{"compound": "trigonal CrNaSe₂", "space_group": "P3̄m1, trigonal", "system": "at p = 4.5 GPa", "method": "MACE-MPA-0 (machine-learned potential)", "volume [Å³/atom]": 19.8, "experiment": "CrNaSe2 (R-3m) at ambient pressure: volume = 20.50 Å³/atom (300 K, diffraction)"}
{"compound": "PdNb2Te6", "system": "sheet", "method": "GGA-PBEsol", "work function [eV]": 4.62}
{"compound": "Na2SrSe2", "space_group": "P-3m1", "system": "-1% biaxial strain in the (11-20) plane", "method": "r²SCAN", "remark": "doubtful: two programs disagree under PBEsol", "hole mass (harmonic mean over directions) [m_e]": 0.750}
{"compound": "Sr3Bi2", "space_group": "R-3c", "method": "r²SCAN", "hole mass (harmonic mean over directions) [m_e]": 0.347}
{"compound": "orthorhombic CdGeLi₂Se₂Te₂", "space_group": "Aem2, orthorhombic", "method": "PET-OMAD-S+D3(BJ) (machine-learned potential)", "volume [Å³/atom]": 25.9}
{"compound": "B2 CuSc", "method": "GGA-PBEsol", "formation energy [eV/atom]": -0.28}
{"compound": "Li2MnSiSe4", "space_group": "I-42m", "method": "GGA-PBEsol", "electron effective mass [m_e]": 1.38}
{"compound": "orthorhombic Ir₅Ni₃", "space_group": "Cmmm, orthorhombic", "method": "WC", "density of states within about 0.2 eV of the Fermi level [states/eV per atom]": 1.623}
{"compound": "orthorhombic CsI₅Rb₄", "space_group": "Immm, orthorhombic", "method": "GGA-PBEsol", "bulk modulus [GPa]": 11}
{"compound": "post-aragonite CCaO₃", "method": "r²SCAN", "lattice constant a [Å]": 4.947, "lattice constant b [Å]": 4.952, "lattice constant c [Å]": 4.307, "density [g/cm³]": 3.150, "mean distance to the nearest neighbour [Å]": 1.521, "shortest distance from C to its first shell of neighbours [Å]": 1.282, "experiment": "CCaO3 (hexagonal): density = 2.71 g/cm³ (single crystal)"}
{"compound": "orthorhombic Al₆Cr₆Mn", "space_group": "Immm, orthorhombic", "method": "r²SCAN", "volume [Å³/atom]": 14.0}
{"compound": "tetragonal Fe₂PtW", "space_group": "I4̄m2, tetragonal", "method": "GGA-PBEsol", "formation energy [eV/atom]": -0.12}
{"compound": "Cu4AuIn", "space_group": "C2/m", "method": "MACE-MPA-0 (machine-learned potential)", "bulk modulus [GPa]": 114}
{"compound": "rhombohedral S₇SeSn₃Ti", "space_group": "R3m, rhombohedral", "system": "+1% [0001] uniaxial strain", "method": "HSE", "computed smallest direct gap [eV]": 1.435, "energy relative to the unstrained cell [meV/atom]": 0.564, "uniaxial stress, positive in tension [GPa]": 0.890}
{"compound": "tetragonal MgNa₂S₄Sn", "space_group": "I4̄, tetragonal", "method": "DSH", "computed band gap [eV]": 4.48}
{"compound": "monoclinic Al₃GaLa₄", "space_group": "C2/m, monoclinic", "method": "HSE", "bulk modulus [GPa]": 55}